First-principles data

Q: What does DFT-r2SCAN give for a film, in (100) orientation, of FeCo (~8 Å thick)?
A: The electron work function is 3.77 eV.

Task: estimate the DFT (LDA) result for a 2D form of HfTe₂ (space group P-3m1) (3-layer).
Answer: electron work function 5.04 eV

Q: What does DFT-PBEsol give for the (100) surface plane of In₂Hg (space group I4/mmm) (5.1 Å thin film)?
A: The electron work function is 4.02 eV.

Task: estimate the DFT-r2SCAN result for the (11-20) surface plane of BiSnCuAu (space group P3m1) (8.7 Å thin film).
Answer: electron work function 4.48 eV

Q: What does DFT-PBE give for the (010) surface plane of VNb₂ScB₄ (space group Amm2) (5.0 Å thin film)?
A: The electron work function is 3.79 eV.

Q: What does DFT-PBE give for the (100) surface plane of Si₅C (space group Imm2) (7.1 Å thin film)?
A: The electron work function is 4.92 eV.

Q: What does DFT-PBE give for a 2D form of NbSe₂ (space group P6₃/mmc) (4-layer)?
A: The electron work function is 5.58 eV.
As measured, NbSe2 (P63/mmc) has a work function of 5.9 eV.

Task: estimate the DFT-PBEsol result for the (10-10) surface of TaN (space group P63/mmc) (7.5 Å film).
Answer: electron work function 4.40 eV
In the lab, TaN (phase not stated) shows a work function of 4.3 eV (film, approximate, gate metal).